First-principles data

## NaEuTl2 in P4/mmm, No. 123
DFT (PBE) results
remark: doubtful
mean Fermi velocity: 4.020 10⁵ m/s
spin polarisation near the Fermi level: 16.89 %

## Sb in R-3m, No. 166, started as P21/m
PET-OMAD-S (machine-learned potential) results
remark: doubtful: it includes the strain energy of another functional's geometry
energy relative to the R-3m structure: 21.59 meV/atom

## Ba2CaHf3O9 in Amm2, No. 38
DFT (PBE) results
remark: doubtful
lattice constant c: 17.83 Å

## GaAlN2 in Pmn2_1, No. 31, -1.5% biaxial strain in the (100) plane
PW91 results
electron effective mass: 0.27 m_e

## Cs2CuInBr6 in I4/mmm, No. 139
DFT (PBE) results
volume: 35 Å³/atom

## SnPtTe4 in P2/m, No. 10, -3% biaxial strain in the (010) plane
DFT (PBEsol) results
calculated band gap: 0.0 eV

## AgGaSeTe in Fmmm, No. 69
DFT (PBE) results
remark: doubtful
density of states within about 0.2 eV of the Fermi level: 0.035 states/eV per atom

## AgFeO2 in Cmcm, No. 63, +1% uniaxial strain along [100]
PET-OMat-S (machine-learned potential) results
volume: 13 Å³/atom
expt.: unstrained AgFeO2 (R-3m): volume = 12.39 Å³/atom (diffraction)